Calculated properties

At the DFT (r2SCAN) level, the S_O defect (next to 6 Sr) in ordered Sr0.75Ca0.25O (space group Pm-3m) (site fraction 1/16) shows a substitution energy of 2.96 eV.
At the hybrid DFT (HSE06) level, the neutral Ca_La defect in Ca2LaFeO6 (space group R-3) (40-atom supercell, referenced to the pure elements) (remark: not the ground state; doubtful: it includes the strain energy of another functional's geometry) shows a defect formation energy of 3.85 eV.
According to DFT (r2SCAN), ordered Al0.5Ga3.5C3 (space group Pm) has a density of 5.700 g/cm³, a mean distance to the nearest neighbour of 2.005 Å, a lattice constant a of 5.843 Å, a lattice constant b of 3.374 Å, a lattice constant c of 8.890 Å and a β of the conventional cell of 102.6 °.
At the r2SCAN+rVV10 level, the Cl_S defect in K2CuVS4 (space group Fddd) (site fraction 1/16) shows a net spin moment of the cell of 1 μB and a largest spin moment on one atom of 0.920 μB.
According to HSE06+D3(BJ), a freestanding sheet of Ti2Sn3S6Se4 (space group C2/m) (2-layer) has a calculated band gap of 0.00 eV.
When TeO2 (P41212) is measured, the band gap is 3.58 eV (powder, 295 K, diffuse reflectance). According to B3LYP, alpha-TeO2 (space group P41212) has a calculated widest gap near the Fermi level of 4.589 eV and a calculated gap between filled and empty levels of 4.589 eV.
According to r2SCAN+rVV10, titanium disilicide (TiSi2) (space group P3212) has a density of states within about 0.4 eV of the Fermi level of 0.378 states/eV per atom.
At the TM level, the neutral H_i defect in Sr2Mg5Si3 (space group P4mm) (30-atom supercell) shows a density of states within about 0.4 eV of the Fermi level of 0.282 states/eV per atom.
According to DFT (LDA), a freestanding sheet of Hf2TiTe6 (space group C2/m) (1L) (remark: doubtful: it includes the strain energy of another functional's geometry) has an energy of formation of -0.67 eV/atom.
According to BEEF-vdW, Sr2SnGe2 (space group P4/mbm) has a density of states within about 0.4 eV of the Fermi level of 0.468 states/eV per atom.
At the hybrid DFT (HSE06) level, BaSn2Ge (space group I-42m) shows an energy of formation of -0.37 eV/atom.
At the HISS level, the S_Cl defect in K4HClBr2 (space group P2/m) (site fraction 1/4) shows a calculated widest gap near the Fermi level of 3.306 eV, a calculated gap between filled and empty levels of 1.859 eV and a net spin moment of the cell of 1 μB.